Computed values

compound, space group, system, experiment, method, remark, result
PtAu, Pmmn, -, -, LDA, -, formation energy 0.07 eV per atom
LaYMo2N6, Pm, under uniaxial strain of +2.4% in the [001] direction, -, MACE-MPA-0+D3(BJ) (machine-learned potential), -, volume 15.7 Å³ per atom
YAu2Ga2, I4/mmm, -, -, MS-B86bl, -, density of states within about 0.2 eV of the Fermi level 0.447 states/eV per atom
B5Al3P5As3, P3m1, -, -, r²SCAN, -, density 3.428 g/cm³; mean distance to the nearest neighbour 2.086 Å; lattice constant a 3.482 Å; lattice constant c 23.75 Å; mean distance from the B site to its 4 nearest neighbours 2.089 Å
GeBi2Te4, R-3m, under uniaxial strain of +1.5% in the [1-100] direction, "unstrained GeBi2Te4 (R-3m): highest zone-centre phonon = 159.8 cm⁻¹ (single crystal, 4 K, Raman scattering)", r2SCAN+rVV10, without LO-TO splitting, highest zone-center phonon 151 cm⁻¹
Ni2CuIn, P4/mmm, in the unit cell of Pd2CuIn, -, HSE12s, -, magnetic moment 0.49 μB per atom
MgRu2Ge2, I4/mmm, -, -, PBEsol, -, formation energy -0.23 eV per atom
CsRb3Fe2O4, Amm2, -, -, PBEsol, -, volume 23.1 Å³ per atom
Sc3Cu2Al, P4/mmm, -, -, PBEsol, -, volume 17.3 Å³ per atom
YCd2AsO6, R3, on the lattice of YCd2SbO6, -, HSE06, -, calculated smallest direct gap 2.992 eV
WRu2Zn, Fm-3m, at 7.5 GPa, -, PET-OMat-S (machine-learned potential), without LO-TO splitting, highest zone-center phonon 248 cm⁻¹
PbCdSSe, P3m1, -, -, HSE06, -, calculated smallest direct gap 2.131 eV
ZrPt2Se5Te, Cm, -, -, rVV10, -, volume 25.0 Å³ per atom
In3Ga3PAs5, Pmm2, -, -, r²SCAN, -, formation energy -0.40 eV per atom
Mg3Sc2Os, P4/mmm, -, -, LAK, -, density of states within about 0.2 eV of the Fermi level 0.355 states/eV per atom
zinc oxide, -, -, "volume = 11.90 Å³/atom (298 K, diffraction)", PBEsol, -, volume 11.8 Å³ per atom